Calculated properties

According to MACE-MPA-0 (machine-learned potential), cubic europium iron hydride (Eu$_{2}$FeH$_{6}$) (No. 225) (+1% biaxial strain in the (001) plane) has a mean atomic volume of 10.7 Å³ per atom.

According to evGW0@r2SCAN, trigonal Sn$_{2}$ZrS$_{3}$Se$_{3}$ (No. 156) (+1.5% uniaxial strain along [11-20], other dimensions held) has a theoretical E$_{g}$^dir of 2.162 eV.

Experiment gives NbSe2 (R3m) a volume of 21.62 Å³/atom (diffraction). According to GFN1-xTB (tight binding), 3R-niobium(IV) selenide (remark: doubtful: it relaxed to a cell whose proportions differ from the given one's by over 8%) has a mean atomic volume of 17.7 Å³ per atom.

According to r²SCAN, K2NiF4-type calcium orthosilicate (No. 139) (remark: without LO-TO splitting) has a highest phonon wavenumber at q = 0 (without LO–TO splitting) of 742 cm-1.

At the SCAN level, cubic copper arsenide (Cu$_{2}$As) (No. 225) shows a density of states within about 0.2 eV of the Fermi energy of 0.369 states/eV per atom and a mean carrier speed at the Fermi energy of 8.451 10⁵ m/s.

At the r²SCAN level, trigonal hafnium tantalum carbide (HfTa$_{2}$C$_{3}$) (No. 164) shows an enthalpy of formation of -0.70 eV per atom.

According to GAM, rhombohedral magnesium calcium selenide (MgCaSe$_{2}$) (No. 160) has a conduction-band effective mass of 0.24 mₑ.

According to DFT-LDA, cubic Ti$_{4}$BN$_{3}$ (No. 221) has a mean atomic volume of 9.5 Å³ per atom.